{"formula": "Ag5Ga4", "sg": "I4/mmm, #139", "xc": "DFT-PBEsol", "volume [Å³ per atom]": 16.6}
{"formula": "hexagonal cesium vanadium trichloride", "xc": "DFT-PBEsol", "net moment [μB per atom]": 0.44}
{"formula": "Ti4NbCo5", "sg": "P4/mmm, #123", "case": "P = 8 GPa", "xc": "DFT-PBEsol", "remark": "doubtful", "net moment [μB per atom]": 0.16}
{"formula": "Ba2LaAcO4I2", "sg": "Pm", "case": "Amm2 order with 53% unlike pairs", "xc": "DFT-HSE06", "calculated band gap [eV]": 4.68}
{"formula": "Mg2Ti3GaO8", "sg": "R-3m, #166", "case": "using the Mg2Al3GaO8 cell parameters", "xc": "PBEsol+DMFT", "largest lasting moment of a d shell in the paramagnet [μB]": 0.368, "largest instantaneous moment of a d shell [μB]": 1.352, "mass enhancement of the quasiparticles": 1.677}
{"formula": "SrSi2-type barium disilicide", "case": "biaxial ε∥ = +1.2%, (001) plane", "xc": "PET-OMat-S (machine-learned potential)", "energy relative to the unstrained cell [meV/atom]": 1.682, "mean in-plane stress, positive in tension [GPa]": 0.858}
{"formula": "HF3", "sg": "P2_1/m, #11", "xc": "HSE06+D3(BJ)", "calculated smallest direct gap [eV]": 5.748, "median energy of the optical transitions [eV]": 14.86}
{"formula": "CH2ClI", "sg": "Pna2_1, #33", "xc": "r2SCAN+D3(BJ)", "volume [Å³ per atom]": 19.8, "expt.": "volume = 20.71 Å³/atom (180 K, diffraction)"}
{"formula": "cubic BaTiO3", "sg": "Pm-3m", "xc": "DFT-HSE06", "calculated band gap [eV]": 3.26, "expt.": "band gap = 3.41 eV (thermal gap from high-temperature equilibrium conductivity (above 600 C), conductivity minimum vs PO2)"}
{"formula": "Hf5C4N", "sg": "R-3m, #166", "xc": "PET-OMat-S (machine-learned potential)", "remark": "without LO-TO splitting", "top optical phonon [cm⁻¹]": 672}
{"formula": "La4BiSbS4", "sg": "P4/mmm", "xc": "DFT-PBEsol", "energy of formation [eV per atom]": -1.49}
{"formula": "Hf2ZrTi3Sn3", "sg": "Amm2", "xc": "DFT-r2SCAN", "volume [Å³ per atom]": 20.6}